compound  experiment  theory  formation enthalpy [eV per atom]
L12 TiPd3  TiPd3 (P63/mmc): formation enthalpy = -260 kJ/mol, or -0.6737 eV/atom (powder, direct synthesis calorimetry)  WC  -0.68